First-principles data

r2SCAN meta-GGA predicts that GaSbO4 (P2/c) (remark: without LO-TO splitting) has an ω$_{max}$(Γ) of 783 cm^-1.

GGA-PBEsol predicts that In$_{5}$AlSb$_{6}$ (P3m1) (remark: without LO-TO splitting) has an ω$_{max}$(Γ) of 299 cm^-1.

rVV10 gives Pt3TeS2Se3 (Cm) (-2% uniaxial strain along [010]) (remark: without LO-TO splitting) an ω$_{max}$(Γ) of 293 cm^-1.

AM05 gives Li2TaNbO6 (Amm2) (remark: without LO-TO splitting) an ω$_{max}$(Γ) of 878 cm^-1.

EAM (force field) predicts that Ag$_{5}$Al (P4/mmm) (remark: without LO-TO splitting) has an ω$_{max}$(Γ) of 243 cm^-1.

r2SCAN meta-GGA gives magnesium sulfate (MgSO$_{4}$) (I$\bar{4}$) (uniaxial strain ε = +1% along [001]) (remark: without LO-TO splitting) an ω$_{max}$(Γ) of 1125 cm^-1. Experiment gives unstrained MgSO4 (Pnma) a highest zone-centre phonon of 1256 cm⁻¹ (powder, Raman spectroscopy).

PET-MAD-S 1.6 (machine-learned potential) predicts that BaSnF4 (Amm2) (remark: without LO-TO splitting) has an ω$_{max}$(Γ) of 350 cm^-1. Experiment gives BaSnF4 (P4/nmm) a highest zone-centre phonon of 467 cm⁻¹ (powder, Raman at ambient pressure).

PET-OMat-S (machine-learned potential) gives RhAu$_{2}$Zn$_{4}$ (I4/mmm) (remark: without LO-TO splitting) an ω$_{max}$(Γ) of 213 cm^-1.

HSE06 hybrid DFT gives MgBe$_{2}$ZnS$_{4}$ (P$\bar{4}$2m) (biaxial ε$_{∥}$ = +2%, (001) plane) (remark: without LO-TO splitting) an ω$_{max}$(Γ) of 548 cm^-1.

HSE06 hybrid DFT predicts that MgLa2Y (P4mm) (+0.8% biaxial strain in the (001) plane) (remark: without LO-TO splitting) has an ω$_{max}$(Γ) of 213 cm^-1.

DFT-LDA predicts that GeSb$_{2}$SeTe$_{3}$ (R3m) (remark: without LO-TO splitting) has an ω$_{max}$(Γ) of 185 cm^-1.

SevenNet-0 (machine-learned potential) predicts that Y$_{6}$C$_{2}$NO$_{3}$ (C2/m) (P = 2 GPa) (remark: without LO-TO splitting) has an ω$_{max}$(Γ) of 483 cm^-1.

GGA-PBEsol gives MgIr$_{2}$Sn$_{2}$ (P$\bar{3}$m1) (remark: without LO-TO splitting) an ω$_{max}$(Γ) of 301 cm^-1.

PET-MAD-S 1.6 (machine-learned potential) predicts that In$_{3}$Ga$_{2}$P$_{2}$As$_{3}$ (C2) (remark: without LO-TO splitting) has an ω$_{max}$(Γ) of 335 cm^-1.

HSE06 hybrid DFT gives SrCaS2O8 (P-3m1) (remark: without LO-TO splitting) an ω$_{max}$(Γ) of 1231 cm^-1.

GGA-PBEsol predicts that SrTiPt2Ga (I-4m2) (remark: without LO-TO splitting) has an ω$_{max}$(Γ) of 249 cm^-1.